We ran DFT-PBEsol on NbNiPd [Pmmn] (m/n superlattice, m = 2, n = 2) and found that its 589 nm reflectivity is 56.59 %, its index of refraction at 589 nm is 4.019, its k (589 nm) is 3.441, its index of refraction at 193 nm is 1.019 and its k (193 nm) is 2.396.

When BaCuBi [P6$_3$/mmc] is calculated with DFT-r2SCAN, the heat of formation is -0.68 eV per atom.

We ran DFT-r2SCAN on La$_2$Au$_8$InAg [P-4m2] (m/n superlattice, m = 1, n = 1) and found that its heat of formation is -0.51 eV per atom.

When Ba$_2$Ag$_2$BiSb [P-3m1] (m/n superlattice, m = 2, n = 2) is calculated with DFT-PBEsol, the calculated density is 7.301 g/cm3, the avg. NN distance r$_{NN}$ is 3.073 Å, the cell length a is 4.861 Å, the unit-cell edge length c is 18.25 Å, the average distance from Bi to its 3 nearest neighbors is 2.807 Å and the average distance from Sb to its 3 nearest neighbors is 2.807 Å.

When Nb2Co [I4/mcm] is calculated with r2SCAN+rVV10, the near-Fermi-level density of states (DOS, window half-width ≈ 0.4 eV) is 0.945 states/eV per atom.

When CdHgSe$_2$ [P-4m2] (m/n superlattice, m = 1, n = 1) is calculated with DFT-PBEsol, the shear modulus (VRH average) is 14.70 GPa, the VRH-averaged elastic modulus E is 40.29 GPa, the polycrystalline Poisson's ratio ν (Hill average) is 0.370, the speed of sound (longitudinal, polycrystalline) is 3.234 km s⁻¹, the speed of sound (shear waves, polycrystal) is 1.467 km s⁻¹ and the θ$_D$^el is 161.0 K.

When CrMoB$_3$ [Amm2] (m/n superlattice, m = 1, n = 1) is calculated with DFT-r2SCAN (remark: doubtful: it includes the strain energy of another functional's geometry), the heat of formation is -0.36 eV per atom.

When GaAlSeS [P3m1] is calculated with r2SCAN+D3(BJ), the conduction-band effective mass is 0.53 mₑ.

We ran rSCAN on Li$_3$AgH$_4$Se$_2$S$_2$ [P1] (m/n superlattice, m = 1, n = 1) and found that its hole conductivity effective mass (directional harmonic mean) is 0.897 mₑ.

When Lu$_6$Al$_2$CO [P4/mmm] (m/n superlattice, m = 2, n = 2) is calculated with SevenNet-l3i5 (machine-learned potential), the mean atomic volume is 20.5 Å3/atom.

We ran DFT (LDA) on A15 Nb$_3$Te and found that its heat of formation is -0.23 eV per atom.

We ran r2SCAN-L on CrP [P6$_3$/mmc] and found that its mean atomic volume is 12.3 Å3/atom. Experimentally, CrP (Pnma) has a volume of 12.47 Å³/atom (diffraction).

When LiIr$_2$Sn$_2$ [Pmmn] is calculated with DFT-PBEsol, the near-Fermi-level density of states (DOS, window half-width ≈ 0.4 eV) is 0.410 states/eV per atom.

When KNaYb$_2$Se$_4$ [P-3m1] (m/n superlattice, m = 2, n = 2) is calculated with DFT-HSE06, the mean atomic volume is 26.6 Å3/atom.

We ran EAM (force field) on CoAgCu$_4$ [C2/m] (m/n superlattice, m = 2, n = 2) and found that its shear modulus (VRH average) is 29.57 GPa, its VRH-averaged elastic modulus E is 82.27 GPa, its polycrystalline Poisson's ratio ν (Hill average) is 0.391, its speed of sound (longitudinal, polycrystalline) is 4.282 km s⁻¹, its speed of sound (shear waves, polycrystal) is 1.811 km s⁻¹ and its θ$_D$^el is 259.8 K.

We ran DFT-PBEsol on Ba$_2$Sr$_2$AgAuO$_4$F$_2$ [Cm] (m/n superlattice, m = 2, n = 2) and found that its relative permittivity ε$_r$ (electronic contribution, averaged over directions) is 3.780 and its isotropically averaged refractive index n(λ → ∞) is 1.944.

We ran DFT-PBEsol on GeSiC [I-4m2] and found that its near-Fermi-level density of states (DOS, window half-width ≈ 0.4 eV) is 0.196 states/eV per atom.

We ran DFT-r2SCAN on Zr$_4$CuAs [P4/mcc] and found that its calculated density is 7.128 g/cm3, its avg. NN distance r$_{NN}$ is 2.781 Å, its cell length a is 6.558 Å, its unit-cell edge length c is 5.453 Å and its average distance from As to its 10 nearest neighbors is 2.825 Å.

When TiFe2Ga [P4/mmm] is calculated with DFT-PBEsol, the theoretical E$_{gap}$ is 0.00 eV.

We ran DFT-HSE06 on Pd4Al3Ga3 [P2/m] (1 + 1 superlattice) and found that its near-Fermi-level density of states (DOS, window half-width ≈ 0.4 eV) is 0.201 states/eV per atom.

We ran r2SCAN+rVV10 on TaMoCoRh [Pmmm] and found that its near-Fermi-level density of states (DOS, window half-width ≈ 0.4 eV) is 0.816 states/eV per atom.

When Pd$_3$Pt$_3$Cu$_4$ [P2/c] (m/n superlattice, m = 2, n = 2) is calculated with rMS-RPBEl, the theoretical E$_{gap}$ is 0.00 eV.

We ran SevenNet-l3i5 (machine-learned potential) on Mo2CoNi [I4/mmm] and found that its bulk modulus is 272 GPa.

We ran DFT-HSE06 on Sr$_4$SbBiO [I4mm] and found that its mean atomic volume is 31.4 Å3/atom.